Simulation summary

According to HSE, CsRbHOCl (space group P1) (+0.75% biaxial strain in the (001) plane) has a min. optical phonon freq. at Γ (imag. as negative) of 34.30 1/cm.
At the rSCAN level, trigonal SrAl₂C₂ (space group #164) (+0.8% (0001) biaxial strain) shows a mean atomic volume of 14.3 Å³ per atom.
At the HSE level, CdTi (space group P-6m2) shows an electronic DOS in a window of about ±0.2 eV centered on the Fermi energy of 0.466 states/eV per atom.
According to HSE, GaAlS3 (space group Cc) has a computed lowest direct band-gap energy E_dir of 3.363 eV.
At the r2SCAN+SOC level, monoclinic Mg₆Ga₃Si₂Ge (space group #5) (-0.8% (001) biaxial strain) shows an electronic DOS in a window of about ±0.4 eV centered on the Fermi energy of 0.178 states/eV per atom, an energy relative to the unstrained structure of 1.134 meV atom⁻¹ and a direction-averaged in-plane stress σip (positive for tension) of -1.220 GPa.
At the r²SCAN level, orthorhombic NbWMoSi₆ (space group #42) shows a bulk resistivity at room temperature of 20.0 μΩ-cm.
At the vdW-DF2 level, cubic lanthanum trialuminide (LaAl₃) (space group #221) shows a ΔHf of -0.33 eV atom⁻¹. As measured, LaAl3 (P63/mmc) has a formation enthalpy of -176 kJ/mol (powder, direct calorimetry).
At the GGA-PBEsol level, trigonal Hg₄Zn₄S₇Se (space group #156) shows a C44 of 18.16 GPa, a Poisson's ratio (Hill) of 0.353, a polycrystalline longitudinal sound velocity of 3.836 km/s, a transverse elastic wave velocity in the polycrystal of 1.828 km/s and a Debye temperature (elastic) of 216.8 K.
At the PET-OMat-S (machine-learned potential) level, δ-Pd2Al3 (space group P-3m1) shows a mean atomic volume of 16.3 Å³ per atom.
According to HSE, Co2SbAsS2 (space group P21) (+3% uniaxial strain along [001], other dimensions held) (remark: without LO-TO splitting) has a maximum zone-center phonon frequency (no LO-TO splitting) of 392 1/cm.
At the HSE level, RbZnP (space group P63/mmc) shows a computed lowest direct band-gap energy E_dir of 1.451 eV.
At the GGA-PBEsol level, trigonal In₆N₃PAs₂ (space group #157) (external pressure of 6 GPa) shows a min. optical phonon freq. at Γ (imag. as negative) of 39.18 1/cm.
At the SCAN level, tetragonal CrFe₂ZnN (space group #123) (remark: doubtful: it includes the strain energy of another functional's geometry) shows a ΔHf of -0.15 eV atom⁻¹.
At the r²SCAN level, zinc-blende BeS (space group F-43m) (+1% biaxial strain in the (111) plane) shows an energy relative to the unstrained structure of 1.997 meV atom⁻¹ and a direction-averaged in-plane stress σip (positive for tension) of 2.287 GPa.
At the DFT-LDA level, trigonal MoWSe₃Te (space group #156) shows a mean atomic volume of 20.6 Å³ per atom.
According to HSE, W2InGaO8 (space group Imm2) (at 4.5 GPa) has a mean atomic volume of 11.0 Å³ per atom.
At the optB88-vdW level, monoclinic HgSb₂Se₂Cl₂ (space group #12) shows a transverse elastic wave velocity in the polycrystal of 1.371 km/s and a Debye temperature (elastic) of 152.1 K.
According to GGA-PBEsol, orthorhombic Mg₄NiRh (space group #65) (-3% (010) biaxial strain) (remark: without LO-TO splitting) has a maximum zone-center phonon frequency (no LO-TO splitting) of 330 1/cm.
According to MS2, scheelite-type calcium molybdate (remark: doubtful: it includes the strain energy of another functional's geometry) has a ΔHf of -2.66 eV atom⁻¹. Experimentally, CaMoO4 (I41/a) has a formation enthalpy of -1546.8 kJ/mol (298 K).
At the GGA-PBEsol level, tetragonal VNi₂Ag (space group #123) shows a C13 of 157.2 GPa, a C33 of 235.3 GPa, a C44 of 88.67 GPa, a Poisson's ratio (Hill) of 0.352, a polycrystalline longitudinal sound velocity of 5.369 km/s and a transverse elastic wave velocity in the polycrystal of 2.567 km/s.
According to rev-vdW-DF2, B2 CoFe (space group Pm-3m) (+2.4% biaxial strain in the (110) plane) has a mean atomic volume of 11.5 Å³ per atom. In the lab, unstrained CoFe (Pm-3m) shows a volume of 11.66 Å³/atom (diffraction).
According to GGA-PBEsol, Zn3S2Se (space group P3m1) (-1.5% biaxial strain in the (0001) plane) has an a of 3.796 Å, a unit-cell parameter c of 9.544 Å, a ρ_calc of 4.729 g cm⁻³, a mean nearest-neighbor separation of 2.327 Å, a shortest Se–neighbor distance in the first coordination shell of 2.387 Å and a distance from selenium to the furthest atom in its first coordination sphere of 2.434 Å.
According to r2SCAN+rVV10, rhombohedral TiTeH₂ (space group #166) (remark: without LO-TO splitting) has a maximum zone-center phonon frequency (no LO-TO splitting) of 1273 1/cm.
According to HSEsol+SOC, NaScCu2Cl6 (space group R-3) has a bulk elastic modulus of 25 GPa.